compound; space group; system; functional; remark; highest zone-center phonon frequency [cm⁻¹]; experiment
MoSi2-type AlAu2; No. 139; fixed MnAu2 cell; revPBE; without LO-TO splitting; 185; -
ordered Ta0.5Nb0.5C; No. 123; uniaxial [110] strain of +1.5%; PET-OMat-S (machine-learned potential); without LO-TO splitting; 576; -
lonsdaleite (C); -; (0001)-plane biaxial strain: +2%, cell clamped out of plane; DFT (PBE); without LO-TO splitting; 1253; unstrained C (diamond, Fd-3m): highest zone-centre phonon 1331 cm⁻¹ (Raman)
Ba2MgBr6 (barium magnesium bromide); No. 164; -; PET-MAD-S 1.6 (machine-learned potential); without LO-TO splitting; 304; -
Cs2RbI3 (cesium rubidium iodide); No. 139; -; MACE-MPA-0+D3(BJ) (machine-learned potential); without LO-TO splitting; 78; -
HfSnO4 (hafnium tin oxide); No. 109; -; r2SCAN meta-GGA; without LO-TO splitting; 788; -
ordered ZnS0.5Te0.5; No. 160; +1.6% isotropic strain within the (0001) plane; Stillinger-Weber (force field); without LO-TO splitting; 408; -
zinc-blende ScN; F-43m; -; DFT (PBE); without LO-TO splitting; 483; ScN (Fm-3m): highest zone-centre phonon 340.7 cm⁻¹ (film, spectroscopic ellipsometry)
Au-Cu-Sn compound Au3Cu3Sn2; No. 187; -; PET-OMat-S (machine-learned potential); without LO-TO splitting; 186; -
Fe-Ni compound Fe11Ni; No. 187; -; PET-OMat-S (machine-learned potential); without LO-TO splitting; 293; -
GeSi2; No. 156; -; Tersoff (force field); without LO-TO splitting; 513; -
perovskite AlCTi3; -; -; DFT (PBEsol); without LO-TO splitting; 709; -
PtCu5; R-3m; -; MACE-MPA-0 (machine-learned potential); without LO-TO splitting; 227; -
BaSrZr2O6 (barium strontium zirconium oxide); No. 38; -; DFT (PBEsol); without LO-TO splitting; 755; -
SnSi2O6; C222; on the lattice of GeSi2O6; DFT (PBE); without LO-TO splitting; 1240; -
cubic Laves phase Al2La; No. 227; -; PET-OMAD-S (machine-learned potential); without LO-TO splitting; 306; -
Hf2ZrSe6; P-31m; at 3 GPa; PBE+D3(BJ); without LO-TO splitting; 244; -
Ag2Se; Fm-3m; -1.2% biaxial strain in the (001) plane; PET-OMAD-S (machine-learned potential); without LO-TO splitting; 93; -
Ca2HfZrO6 (calcium hafnium zirconium oxide); No. 123; -; r2SCAN meta-GGA; without LO-TO splitting; 836; -
SnSi5; P3m1; +2.4% biaxial strain in the (0001) plane, other dimensions held; DFT (PBEsol); without LO-TO splitting; 470; -
ZrWMoC2 (zirconium tungsten molybdenum carbide); No. 160; -; PET-OMat-S (machine-learned potential); without LO-TO splitting; 600; -
bromellite (BeO); -; +1.6% strain along the [0001] axis, no transverse cell relaxation; DFT (PBEsol); without LO-TO splitting; 861; unstrained BeO (bromellite, P63mc): highest zone-centre phonon 1097 cm⁻¹ (Raman)
Cr-Ga compound CrGa4; No. 71; -; MACE-MPA-0 (machine-learned potential); "not the ground state; without LO-TO splitting"; 241; -
wurtzite InN; P63mc; -; DFT (PBE); without LO-TO splitting; 539; InN (F-43m): highest zone-centre phonon 457 cm⁻¹ (film, Raman scattering)
Y2CdS4 (yttrium cadmium sulfide); No. 122; -; PET-OMAD-S (machine-learned potential); without LO-TO splitting; 331; -
O2SSc2; No. 194; uniaxial [1-100] strain of +0.5%; DFT (PBEsol); without LO-TO splitting; 606; -
BiSb3Se2Te4; No. 6; -; PET-MAD-S 1.6+D3(BJ) (machine-learned potential); without LO-TO splitting; 180; -
β-N4Si3; -; -0.8% isotropic strain within the (11-20) plane; DFT (PBEsol); without LO-TO splitting; 1054; unstrained N4Si3 (P63/m): highest zone-centre phonon 1047 cm⁻¹ (Raman)
ScInGa2O6 (scandium indium gallium oxide); No. 146; -; DFT (PBE); without LO-TO splitting; 620; -
Ca2TiMoO6 (calcium titanium molybdenum oxide); No. 87; -; PET-OMat-S (machine-learned potential); without LO-TO splitting; 789; -
vacancy-ordered double perovskite Cs2HfI6; -; -; DFT (PBEsol); without LO-TO splitting; 151; -
K2Hg3Pb2S8 (potassium mercury lead sulfide); No. 5; -; PET-OMat-S (machine-learned potential); without LO-TO splitting; 330; -